[DFT-HSE06] Bi3Br2ISr6 in C2/m, no. 12: cell volume per atom = 39.5 Å³/atom
[DFT-HSE06] CsRb2Au3Bi2 in R-3m: electron effective mass = 0.31 m_e
[DFT-r2SCAN] Al2Te2BrI in Cm: harmonic average of the effective mass of holes over crystal directions = 0.635 m_e
[r2SCAN+D4] sodium hydride in P63/mmc, no. 194: ε(0) = 9.0
[EV93] AlB3Ga2N2P4 in Cm, no. 8: electron effective mass = 0.27 m_e
[r2SCAN+D3(BJ)] CdS2SeZn2 in P3m1, no. 156 (remark: doubtful: it includes the strain energy of another functional's geometry): ΔE_f = -0.88 eV/atom
[PET-OMat-S (machine-learned potential)] potassium azide in R-3m, no. 166: Voigt–Reuss–Hill shear modulus = 4.75 GPa, Hill Young's modulus E_H = 13.00 GPa, elastic stiffness coefficient c11 = 21.56 GPa, elastic stiffness coefficient c12 = 7.96 GPa, elastic stiffness coefficient c13 = 14.62 GPa, elastic stiffness coefficient c33 = 46.63 GPa
[DFT-HSE06] CsKScBiTe4 in P2/m (remark: doubtful): electron effective mass = 0.28 m_e
[PET-OMat-S (machine-learned potential)] Mg2SiZn in Amm2, no. 38: cell volume per atom = 19.1 Å³/atom
[DFT-r2SCAN] O6PtSrW in P312, no. 149 (remark: without LO-TO splitting): top zone-centre optical mode = 766 cm-1
[DFT-PBEsol] Ag2InTa in P2/m, no. 10 (remark: without LO-TO splitting): top zone-centre optical mode = 186 cm-1
[DFT-r2SCAN] CaGeO2S in P4mm, no. 99: ΔE_f = -2.02 eV/atom
[DFT-HSE06] ordered Sn0.25Ge0.75 in R-3m, no. 166: average DOS within approximately ±0.2 eV of the Fermi level = 0.024 states/eV per atom
[SevenNet-l3i5 (machine-learned potential)] LaSc4 in I4/mmm, no. 139 (remark: without LO-TO splitting): top zone-centre optical mode = 178 cm-1
[BEEF-vdW] CuMg4Rh3 in R-3m, no. 166: average DOS within approximately ±0.2 eV of the Fermi level = 0.349 states/eV per atom
[DFT-PBEsol] B2 CoGa in Pm-3m, +1% uniaxial strain along [001] (remark: without LO-TO splitting): top zone-centre optical mode = 244 cm-1
[PET-MAD-S 1.6 (machine-learned potential)] Ge5Si in I-4m2, no. 119: cell volume per atom = 22.4 Å³/atom
[AM05] Ba4O3 in P-43m, no. 215: cell volume per atom = 30.4 Å³/atom
[SevenNet-0 (machine-learned potential)] Cd3Ti4 in P6/mmm, no. 191: lowest zone-centre optic mode frequency (negative when imaginary) = 72.73 cm-1
[WC] L12 CoPd3: average DOS within approximately ±0.2 eV of the Fermi level = 1.647 states/eV per atom, spin polarization P close to the Fermi level = -66.30 %, largest single-site spin moment (m_max) = 2.101 μB [lab value: CoPd3 (alloy, Fm-3m): ordered moment 2 μB (for Co, neutron diffuse scattering)]
[PET-MAD-S 1.6 (machine-learned potential)] Y2ScInN4 in P4/mmm: elastic stiffness coefficient c44 = 126.0 GPa, ν_H = 0.208, longitudinal wave speed c_L in a polycrystal = 7.380 km s⁻¹, polycrystalline transverse sound velocity = 4.481 km s⁻¹, elastic Debye temperature θ_D = 620.0 K
[DFT-HSE06] Br3CsK2 in Immm, no. 71 (remark: doubtful: it includes the strain energy of another functional's geometry): relative total energy (P-3m1 phase taken as zero) = 7.24 meV/atom
[DFT-r2SCAN] Ba2Bi3 in Immm, no. 71, (001) biaxial strain, ε = +2%: unit-cell edge length a = 4.905 Å, lattice constant b = 8.141 Å, unit-cell edge length c = 10.16 Å, volumetric mass density = 7.379 g/cc, mean nearest-neighbour distance = 3.495 Å, minimum distance from Ba to its nearest neighbors = 3.697 Å [lab value: Ba2Bi3 (Immm): a = 4.819, b = 7.989, c = 9.982 Å (293 K, diffraction, on the paper's own axes)]
[DFT-PBEsol] LaO2SbY in I4mm, no. 107 (remark: without LO-TO splitting): top zone-centre optical mode = 492 cm-1
[DFT-HSE06] GaLiSSe in I212121, no. 24: lowest zone-centre optic mode frequency (negative when imaginary) = 91.49 cm-1
[DFT-HSE06] Ca6In3Ni2Pd in Cmmm, no. 65: computed band gap = 0.00 eV
[PET-OMat-S (machine-learned potential)] Al4AsB2N4P in Cm, no. 8: lowest zone-centre optic mode frequency (negative when imaginary) = 149.2 cm-1
[DFT-PBEsol] C2HfNb2 in R-3m, no. 166: bulk modulus = 239 GPa
[CHGNet 0.3.0 (machine-learned potential)] B2 ruthenium aluminide in Pm-3m, no. 221: cell volume per atom = 13.5 Å³/atom [lab value: volume 13.39 Å³/atom (diffraction)]
[DFT-HSE06] Cu2Si in R-3m, no. 166: lowest zone-centre optic mode frequency (negative when imaginary) = 73.41 cm-1
[MS1] half-Heusler CoNbSb, lattice fixed to that of CoZnSb: computed band gap = 0.00 eV
[PBEsol+D3(BJ)] Mg2PbS3 in P-3m1, no. 164, (0001) biaxial strain, ε = +1%: energy relative to the unstrained structure = 1.438 meV/atom, direction-averaged in-plane stress σ_ip (positive for tension) = 1.244 GPa